Simulation summary

1. C15 Co2Sc: r2SCAN+rVV10 Sc spin moment 0.42 μB, Co spin moment 1.51 μB
2. α-Al2SrO4: HSE06 atomic volume 13.8 Å³ per atom; vs lab value: volume = 13.71 Å³/atom (diffraction)
3. CdSiP2 chalcopyrite: rev-vdW-DF2 calculated direct band gap 1.36 eV; vs lab value: smallest direct gap = 2.71 eV (300 K, reflectance spectra)
4. GdFe3(BO3)4 (R32): PBE atomic volume 10.3 Å³ per atom; vs lab value: volume = 9.87 Å³/atom (297 K, diffraction)
5. YAG (Y3Al5O12) (Ia-3d): B3LYP (remark: the highest polar mode's) zone-center transverse-optic mode frequency ωTO 774 cm^-1
6. K2NiF4-type TiSr2O4, on the r2SCAN structure: an optimally tuned hybrid with spin-orbit coupling calculated band gap Eg 4.04 eV; vs lab value: band gap = 3.52 eV (powder, 295 K, diffuse reflectance)
7. Cs2SO4 (Pnma): r2SCAN+D4 (remark: the highest polar mode's) zone-center transverse-optic mode frequency ωTO 1135 cm^-1
8. CaSi2B2O8 (Pnma): PBE (remark: of the electrons alone, at long wavelengths) RI 1.68, birefringence 0.00551; vs lab value: refractive index = 1.633 (danburite, at 589 nm), size of the birefringence = 0.006 (danburite, single crystal, at 589 nm)
9. braunite (Mn7SiO12): r2SCAN net magnetization 1.45 Bohr magnetons per atom
10. normal spinel Fe2ZnO4: revPBE (remark: without LO-TO splitting) maximum zone-center phonon frequency (no LO-TO splitting) 582 cm^-1; vs lab value: highest zone-centre phonon = 647 cm⁻¹ (spinel, 300 K, Raman spectroscopy)
11. Ag2RbSbS4 (P3_221): B3LYP unit-cell edge length a 6.840 angstrom, c 17.208 angstrom; vs lab value: a = 6.63, c = 16.7 Å (diffraction)
12. L10 PtFe (P4/mmm): LAK net magnetization 1.82 Bohr magnetons per atom; vs lab value: net moment = 1.7 μB/atom
13. vacancy-ordered double perovskite SnRb2Br6: revPBE calculated direct band gap 1.59 eV
14. MgNi3C (Pm-3m): r2SCAN+rVV10 unit-cell edge length a 3.774 angstrom; vs lab value: a = 3.812 Å (powder)
15. alpha-WB (I4_1/amd): rVV10 bulk modulus B 338 GPa; vs lab value: bulk modulus = 381 GPa (powder, radial X-ray diffraction in a diamond anvil cell to 36 GPa)
16. L12 Pt3Fe: MS2 (remark: in its own antiferromagnetic order) net magnetization 0.00 Bohr magnetons per atom; vs lab value: Pt3Fe (disordered fcc, Fm-3m): saturation moment per atom = 1 μB (disordered by cold working, low temperature)
17. tetragonal WBaO4: vdW-DF3-opt2 bulk modulus B 64 GPa; vs lab value: bulk modulus = 57 GPa (scheelite, powder x-ray diffraction under pressure)
18. orthorhombic Co2Si: PBE0 (remark: in its own antiferromagnetic order) net magnetization 0.00 Bohr magnetons per atom
19. BaLiB9O15 (R-3c): r2SCAN+D3 unit-cell edge length a 10.973 angstrom, c 17.022 angstrom; vs lab value: a = 10.982, c = 17.067 Å (diffraction)
20. TbB4 (P4/mbm): HSEsol bulk modulus B 194 GPa; vs lab value: bulk modulus = 176.1 GPa (powder, 295 K, diamond-cell XRD to 10 GPa)
21. orthorhombic PbCsBr3: HSE06 calculated band gap Eg 2.75 eV
22. cubic NaClO3: PBE+D3 G (polycrystalline average) 14.9 GPa, E (polycrystalline average) 38.0 GPa, effective isotropic Poisson ratio 0.279, single-crystal elastic constant C11 54.9 GPa, single-crystal elastic constant C12 15.7 GPa, single-crystal elastic constant C13 15.7 GPa; vs lab value: shear modulus = 13.8 GPa (cubic, 298 K, Hill average of single-crystal constants, ultrasonic pulse), Poisson's ratio = 0.271 (cubic, 298 K, Hill average of single-crystal constants, ultrasonic pulse), C11 = 49.2 GPa (cubic, single crystal, 298 K), C12 = 14.1 GPa (single crystal, 293 K, ultrasonic)
23. monazite-(Nd) (NdPO4): RPBE (remark: of the electrons alone, at long wavelengths) RI 1.86, birefringence 0.0933; vs lab value: refractive index = 1.795 (monazite, at 589 nm, middle principal value, natural mineral)
24. Ti2GaN (P63/mmc): RPBE unit-cell edge length a 3.033 angstrom, c 13.455 angstrom; vs lab value: a = 3 Å